Compound	Symmetry	System	observed	Functional	Remark	Result
monoclinic PdPtGe	Cm	-	-	GGA-PBEsol	-	unit cell dimension a 6.654 Å; b 11.44 Å; unit-cell edge length c 3.537 Å
tetragonal CsScBr₂Cl	P4/mmm	-	-	SCAN	-	enthalpy of formation -2.06 eV per atom
AlN	-	(10-10)-oriented surface, 5.4 Å slab	bulk AlN (adamantine, P63mc): band gap = 6.2 eV (300 K)	PBE0@PBE	-	calculated band gap 4.53 eV
trigonal Ga₂AlP₃	P3m1	neutral P vacancy defect (next to 3 Al and 1 Ga), supercell size: 24 atoms, reference: pure elements	-	GGA-PBE	-	E_f 3.85 eV
tetragonal HfTaC₂	P4/mmm	-	-	PET-OMAD-S (machine-learned potential)	-	cell volume per atom 11.5 Å³ per atom
orthorhombic WMo₃C₄	Imm2	(1 0 0)-oriented surface, 7.2 Å slab	-	r²SCAN	-	vacuum work function 4.36 eV
B20 RuSi	-	(0 0 1)-oriented surface, 7.1 Å slab	-	rSCAN	doubtful: it includes the strain energy of another functional's geometry	specific surface energy 2.31 J/m²
PbO-type FeTe	-	sheet, 3-layer	FeTe (P4/nmm): work function = 4.43 eV (film, 10 layers, (001) face, UPS)	r²SCAN+rVV10	-	vacuum work function 4.84 eV
ZrO₂	-	(100) film, ~7 Å thick	-	HSE06@PBE	-	CBM depth below vacuum 3.20 eV
trigonal In₅GaP₅Sb	P3m1	-	-	rSCAN	-	enthalpy of formation -0.32 eV per atom
Be5ZnO6	Cm	-	-	GGA-PBEsol	-	calculated largest energy gap near the Fermi level 4.537 eV; calculated energy gap between occupied and unoccupied states 4.537 eV
monoclinic HfSn₂S₅Se	Cm	sheet, 1-layer slab	-	r²SCAN+D3(BJ)	doubtful	CBM depth below vacuum 5.55 eV
SnZnSe2	R3m	-	-	PBEsol+D3	-	incompressibility 39 GPa
fluorite CaF₂	-	neutral O interstitial, Ca-rich environment, 24 atoms per supercell	-	GGA-PBE	-	E_f 3.38 eV
GeSSe	P3m1	sheet, 3 layers	-	LAK	doubtful	CBM depth below vacuum 5.45 eV
tetragonal MgPb₃O₄	I4mm	sheet, 1-layer slab	-	HSE06@PBE	-	calculated band gap 3.72 eV
rhombohedral Al₂PAs	R3m	(11-20)-oriented surface, 5.9 Å slab	-	revPBE	-	CBM depth below vacuum 5.03 eV
rutile-type SiO₂	-	(1 1 0)-oriented surface, 9.0 Å slab	SiO2 (amorphous): mean surface energy = 0.27 J/m² (surface enthalpy)	PBE+D3	doubtful: it includes the strain energy of another functional's geometry	specific surface energy 1.73 J/m²
orthorhombic W₂MoSi₆	Fmmm	-	-	GGA-PBEsol	-	frequency of the lowest Γ-point optical mode (negative values denote imaginary frequencies) 138.7 cm^-1
orthorhombic TiTaMo₄	Amm2	Hf on the Ti site, 1/6 substitution	-	GGA-PBE	-	average DOS within approximately ±0.4 eV of the Fermi level 0.710 states/eV per atom
AlSb	-	(1 1 0)-oriented surface, 15.2 Å slab	electron affinity = 3.6 eV ((110) face, photoelectric threshold minus the band gap)	r²SCAN	-	CBM depth below vacuum 4.32 eV
tetragonal Ag₂S	P4₃2₁2	(1 0 0)-oriented surface, 8.9 Å slab	Ag2S (P21/c): electron affinity = 3.66 eV	DFT-LDA	-	CBM depth below vacuum 4.86 eV
WVS4	P-6m2	neutral W vacancy, 24-atom cell, from the pure elements	-	PET-OMat-S (machine-learned potential)	doubtful: it includes the strain energy of another functional's geometry	E_f 6.13 eV
tetragonal Sn₃GeO₄	I4mm	-	-	rVV10	-	cell volume per atom 17.8 Å³ per atom